DFT results

In2SnTe [I-42d, No. 122] was studied in r2SCAN+rVV10, where its lattice thermal conductivity κ_a at room temperature from r2SCAN BTE calculations equals 4.12 W m-1 K-1, its κ_L along b at room temperature (r2SCAN, phonon BTE) equals 4.12 W m-1 K-1, its r2SCAN BTE lattice thermal conductivity along c at room temperature equals 3.66 W m-1 K-1, its Λ_50 at room temperature (phonon BTE, r2SCAN) equals 100.8 nm, its average LTC at room temperature excluding isotope scattering, from r2SCAN Boltzmann transport calculations equals 3.99 W m-1 K-1 and its four-phonon contribution to the total scattering rate of heat-carrying phonons at room temperature (BTE, r2SCAN) equals 22.0 %.
Within r2SCAN+rVV10, PtAsP [P2_13, No. 198] is found to have a lattice thermal conductivity κ_a at room temperature from r2SCAN BTE calculations of 49.42 W m-1 K-1, a κ_L along b at room temperature (r2SCAN, phonon BTE) of 49.42 W m-1 K-1, a r2SCAN BTE lattice thermal conductivity along c at room temperature of 49.42 W m-1 K-1, a Λ_50 at room temperature (phonon BTE, r2SCAN) of 270.4 nm, an average LTC at room temperature excluding isotope scattering, from r2SCAN Boltzmann transport calculations of 50.13 W m-1 K-1 and a four-phonon contribution to the total scattering rate of heat-carrying phonons at room temperature (BTE, r2SCAN) of 3.0 %.
Within r2SCAN meta-GGA, BaCa2Si3O9 [P-1] is found to have a lattice thermal conductivity κ_a at room temperature from r2SCAN BTE calculations of 2.74 W m-1 K-1, a κ_L along b at room temperature (r2SCAN, phonon BTE) of 2.27 W m-1 K-1, a r2SCAN BTE lattice thermal conductivity along c at room temperature of 2.23 W m-1 K-1, a Λ_50 at room temperature (phonon BTE, r2SCAN) of 25.2 nm, an average LTC at room temperature excluding isotope scattering, from r2SCAN Boltzmann transport calculations of 2.43 W m-1 K-1 and a four-phonon contribution to the total scattering rate of heat-carrying phonons at room temperature (BTE, r2SCAN) of 9.0 %.
BeGeP2 [I-42d] was studied in r2SCAN+rVV10, where its lattice thermal conductivity κ_a at room temperature from r2SCAN BTE calculations equals 65.95 W m-1 K-1, its κ_L along b at room temperature (r2SCAN, phonon BTE) equals 65.95 W m-1 K-1, its r2SCAN BTE lattice thermal conductivity along c at room temperature equals 69.01 W m-1 K-1, its Λ_50 at room temperature (phonon BTE, r2SCAN) equals 517.2 nm, its average LTC at room temperature excluding isotope scattering, from r2SCAN Boltzmann transport calculations equals 80.25 W m-1 K-1 and its four-phonon contribution to the total scattering rate of heat-carrying phonons at room temperature (BTE, r2SCAN) equals 5.3 %.
CoGa2S4 [I-4] was studied in r2SCAN+rVV10 (remark: without scattering by spins), where its lattice thermal conductivity κ_a at room temperature from r2SCAN BTE calculations equals 14.78 W m-1 K-1, its κ_L along b at room temperature (r2SCAN, phonon BTE) equals 14.78 W m-1 K-1, its r2SCAN BTE lattice thermal conductivity along c at room temperature equals 18.72 W m-1 K-1, its average LTC at room temperature excluding isotope scattering, from r2SCAN Boltzmann transport calculations equals 16.37 W m-1 K-1 and its phonon thermal conductivity κ_ph in the direction where it is highest, from the Boltzmann equation with r2SCAN at room temperature equals 18.72 W m-1 K-1.
ZrMoN2 [Pnma] was studied in r2SCAN+rVV10 (remark: without scattering by electrons; metallic, and in good metals electrons carry most of the heat; the lattice part leaves out scattering by electrons, so may be too high), where its lattice thermal conductivity κ_a at room temperature from r2SCAN BTE calculations equals 13.84 W m-1 K-1, its κ_L along b at room temperature (r2SCAN, phonon BTE) equals 21.19 W m-1 K-1, its r2SCAN BTE lattice thermal conductivity along c at room temperature equals 13.97 W m-1 K-1, its average LTC at room temperature excluding isotope scattering, from r2SCAN Boltzmann transport calculations equals 18.28 W m-1 K-1 and its phonon thermal conductivity κ_ph in the direction where it is highest, from the Boltzmann equation with r2SCAN at room temperature equals 21.19 W m-1 K-1.
Within r2SCAN+rVV10, Ca2CdAs2 [Cmc2_1, No. 36] is found to have a lattice thermal conductivity κ_a at room temperature from r2SCAN BTE calculations of 2.65 W m-1 K-1, a κ_L along b at room temperature (r2SCAN, phonon BTE) of 1.53 W m-1 K-1, a r2SCAN BTE lattice thermal conductivity along c at room temperature of 1.79 W m-1 K-1, a Λ_50 at room temperature (phonon BTE, r2SCAN) of 37.4 nm, an average LTC at room temperature excluding isotope scattering, from r2SCAN Boltzmann transport calculations of 2.00 W m-1 K-1 and a four-phonon contribution to the total scattering rate of heat-carrying phonons at room temperature (BTE, r2SCAN) of 5.0 %.
Within r2SCAN meta-GGA, Zn3SeS2 [Cc, No. 9] is found to have a lattice thermal conductivity κ_a at room temperature from r2SCAN BTE calculations of 18.84 W m-1 K-1, a κ_L along b at room temperature (r2SCAN, phonon BTE) of 16.36 W m-1 K-1, a r2SCAN BTE lattice thermal conductivity along c at room temperature of 18.95 W m-1 K-1, a Λ_50 at room temperature (phonon BTE, r2SCAN) of 212.6 nm, an average LTC at room temperature excluding isotope scattering, from r2SCAN Boltzmann transport calculations of 18.80 W m-1 K-1 and a four-phonon contribution to the total scattering rate of heat-carrying phonons at room temperature (BTE, r2SCAN) of 14.9 %.
Within r2SCAN+rVV10, MoSe2 (molybdenum(IV) selenide) [R3m, No. 160] is found to have a lattice thermal conductivity κ_a at room temperature from r2SCAN BTE calculations of 49.71 W m-1 K-1, a κ_L along b at room temperature (r2SCAN, phonon BTE) of 49.71 W m-1 K-1, a r2SCAN BTE lattice thermal conductivity along c at room temperature of 2.53 W m-1 K-1, a Λ_50 at room temperature (phonon BTE, r2SCAN) of 122.9 nm, an average LTC at room temperature excluding isotope scattering, from r2SCAN Boltzmann transport calculations of 37.22 W m-1 K-1 and a four-phonon contribution to the total scattering rate of heat-carrying phonons at room temperature (BTE, r2SCAN) of 1.9 %. In experiments on MoSe2 (P63/mmc), the thermal conductivity is 35 W/(m K) (in the basal plane, 295 K, time-domain thermoreflectance) and the thermal conductivity is 2.5 W/(m K) (along c, 295 K, time-domain thermoreflectance).
Within r2SCAN+rVV10, Sc3AsTe3 [P21/m] (remark: without scattering by electrons) is found to have a lattice thermal conductivity κ_a at room temperature from r2SCAN BTE calculations of 3.46 W m-1 K-1, a κ_L along b at room temperature (r2SCAN, phonon BTE) of 6.47 W m-1 K-1, a r2SCAN BTE lattice thermal conductivity along c at room temperature of 3.46 W m-1 K-1, an average LTC at room temperature excluding isotope scattering, from r2SCAN Boltzmann transport calculations of 4.56 W m-1 K-1 and a phonon thermal conductivity κ_ph in the direction where it is highest, from the Boltzmann equation with r2SCAN at room temperature of 6.47 W m-1 K-1.
MgZnTeS [R3m] was studied in r2SCAN+rVV10, where its lattice thermal conductivity κ_a at room temperature from r2SCAN BTE calculations equals 17.49 W m-1 K-1, its κ_L along b at room temperature (r2SCAN, phonon BTE) equals 17.49 W m-1 K-1, its r2SCAN BTE lattice thermal conductivity along c at room temperature equals 11.50 W m-1 K-1, its Λ_50 at room temperature (phonon BTE, r2SCAN) equals 88.9 nm, its average LTC at room temperature excluding isotope scattering, from r2SCAN Boltzmann transport calculations equals 16.33 W m-1 K-1 and its four-phonon contribution to the total scattering rate of heat-carrying phonons at room temperature (BTE, r2SCAN) equals 15.0 %.
Within r2SCAN meta-GGA, Hg2SiSe4 [I-42m, No. 121] is found to have a lattice thermal conductivity κ_a at room temperature from r2SCAN BTE calculations of 0.63 W m-1 K-1, a κ_L along b at room temperature (r2SCAN, phonon BTE) of 0.63 W m-1 K-1, a r2SCAN BTE lattice thermal conductivity along c at room temperature of 0.68 W m-1 K-1, a Λ_50 at room temperature (phonon BTE, r2SCAN) of 39.9 nm, an average LTC at room temperature excluding isotope scattering, from r2SCAN Boltzmann transport calculations of 0.66 W m-1 K-1 and a four-phonon contribution to the total scattering rate of heat-carrying phonons at room temperature (BTE, r2SCAN) of 31.6 %.